We ran PET-OMat-S (machine-learned potential) on Zr2WSi2 (zirconium tungsten silicide) in P4/mbm and found that its average volume per atom is 17.1 Å³ per atom.
We ran MS0 on Hf2O8SiZr in I-4 and found that its average volume per atom is 10.5 Å³ per atom.
We ran MEAM (force field) on MnFe2Co3 intermetallic in P4/mmm and found that its average volume per atom is 11.6 Å³ per atom.
We ran Stillinger-Weber (force field) on CdZn4SeTe4 in R3m and found that its average volume per atom is 28.2 Å³ per atom.
When CaRh3SiGe in P-6m2 is calculated with r2SCAN, the average volume per atom is 16.6 Å³ per atom.
When SrCa3Rh6Zn2 intermetallic in R3m is calculated with PBEsol, the average volume per atom is 17.6 Å³ per atom.
When Ta3ZrC4 (tantalum zirconium carbide) in Pmmm is calculated with SOGGA, the average volume per atom is 11.3 Å³ per atom.
We ran LDA on CaYZn4 intermetallic in F-43m and found that its average volume per atom is 17.7 Å³ per atom.
When Al4AsNP2 in Pmm2 is calculated with PET-MAD-S 1.6 (machine-learned potential), the average volume per atom is 18.0 Å³ per atom.
When Mo3NbSe2Te6 in P3m1 is calculated with rVV10, the average volume per atom is 25.6 Å³ per atom.
When KZnAs (potassium zinc arsenide) in P4/nmm is calculated with PBEsol, the average volume per atom is 23.5 Å³ per atom. In the lab, KZnAs (P63/mmc) shows a volume of 26.43 Å³/atom (diffraction).
When Ag3PS4 in Pmn21 (-0.5% biaxial strain in the (100) plane) is calculated with r2SCAN, the average volume per atom is 21.4 Å³ per atom. Experiment gives unstrained Ag3PS4 (Pmn21) a volume of 21.32 Å³/atom (diffraction).
When CsGeIO6 in P312 is calculated with LAK, the average volume per atom is 16.9 Å³ per atom.
We ran r2SCAN on SrCu2O2 (strontium copper oxide) in I41/amd (+2% uniaxial strain along [001]) and found that its average volume per atom is 14.7 Å³ per atom.
We ran PBEsol on chalcopyrite N2SiZn (-1% biaxial strain in the (001) plane) and found that its average volume per atom is 10.1 Å³ per atom.
When TaGaCo2 in I4/mmm is calculated with MACE-MPA-0 (machine-learned potential), the average volume per atom is 13.0 Å³ per atom. As measured, TaGaCo2 (Fm-3m) has a volume of 12.99 Å³/atom (diffraction).
We ran rVV10 on PtS3Te3Zr2 in Cm and found that its average volume per atom is 25.8 Å³ per atom.
We ran r2SCAN on SrAuSi3 (strontium gold silicide) in Fmm2 and found that its average volume per atom is 19.4 Å³ per atom.
When WTiSi2 (tungsten titanium silicide) in Imm2 is calculated with r2SCAN, the average volume per atom is 14.6 Å³ per atom.
We ran r2SCAN on Mg2STe in I-42d and found that its average volume per atom is 27.6 Å³ per atom.
We ran PBEsol on AlAsTeZn in R3m and found that its average volume per atom is 25.2 Å³ per atom.
We ran SevenNet-0 (machine-learned potential) on ZrPtNiCu intermetallic in Pmmm and found that its average volume per atom is 15.2 Å³ per atom.
When BaCu3O4 (barium copper oxide) in Cmmm (+4.5% uniaxial strain along [001]) is calculated with r2SCAN, the average volume per atom is 15.5 Å³ per atom. Experiment gives unstrained BaCu3O4 (Cmmm) a volume of 14.97 Å³/atom (diffraction).
We ran PBEsol on Be2BiP3Sn2 in C2 and found that its average volume per atom is 21.8 Å³ per atom.
We ran SevenNet-l3i5 (machine-learned potential) on Ni2AgIn in P4/mmm and found that its average volume per atom is 15.0 Å³ per atom.
When Zr4O (zirconium oxide) in Pm-3m is calculated with LDA, the average volume per atom is 17.6 Å³ per atom.
We ran PET-MAD-S 1.6 (machine-learned potential) on Cu3Hf3MoTi3W2 in Imm2 and found that its average volume per atom is 16.2 Å³ per atom.
We ran PET-OMat-S (machine-learned potential) on BeO (beryllium oxide) in Pm-3n (at 5 GPa) and found that its average volume per atom is 8.3 Å³ per atom. In the lab, BeO (P63mc) at ambient pressure shows a volume of 6.90 Å³/atom (diffraction).
When MnFe2ZnN (manganese iron zinc nitride) in P4/mmm (-1% biaxial strain in the (110) plane) is calculated with r2SCAN, the average volume per atom is 11.3 Å³ per atom.
We ran r²SCAN+D3(BJ) on Zr3S5Te in P3m1 and found that its average volume per atom is 24.0 Å³ per atom.
When BaSrFe2O6 (barium strontium iron oxide) in Fm-3m is calculated with LDA, the average volume per atom is 11.0 Å³ per atom.
When MgCd3SeTe3 in P3m1 (+1.5% uniaxial strain along [11-20]) is calculated with HSE06, the average volume per atom is 33.5 Å³ per atom.